Simulation summary

With DSH, we obtain for Ruddlesden-Popper Sr2TiO4 [I4/mmm] (+0.75% shear strain between [001] and [110]) a calculated energy gap of 4.7 eV. Experiment gives unstrained Sr2TiO4 (I4/mmm) a band gap of 3.25 eV (powder, photoelectrochemical photocurrent spectrum).
With r2SCAN, we obtain for B4N2PAs [Pmm2] (remark: without LO-TO splitting) a highest phonon wavenumber at q = 0 (without LO–TO splitting) of 954 cm⁻¹.
With r2SCAN, we obtain for AgCaSn$_{3}$ [No. 107] (at the lattice parameters of BaAgSn$_{3}$) a mean density of states in a window of roughly ±0.2 eV centred on E$_{F}$ of 0.319 states/eV per atom.
Calculations on Cd$_{2}$SSeTeZn [No. 5] with PBEsol yield an electron effective mass m* of 0.07 m_e.
With PBEsol, we obtain for Ra3SrTe4 [Cmmm] a transverse elastic wave velocity in the polycrystal of 1.665 km/s and an elastic Debye temperature θ$_{D}$ of 157.2 K.
Calculations on Au$_{3}$RbS$_{2}$ [No. 164] with HSE06 yield a volume per atom of 31 Å³ per atom.
Calculations on ordered Mg$_{0.25}$Cd$_{0.5}$Zn$_{0.25}$Se [No. 160] with SCAN+rVV10 yield a hole effective mass m$_{h}$* harmonically averaged over directions of 0.334 m_e.
Calculations on ordered MgSn$_{0.5}$Ge$_{0.5}$S$_{3}$ [No. 146] with HSE06 yield a calculated energy gap of 2.1 eV.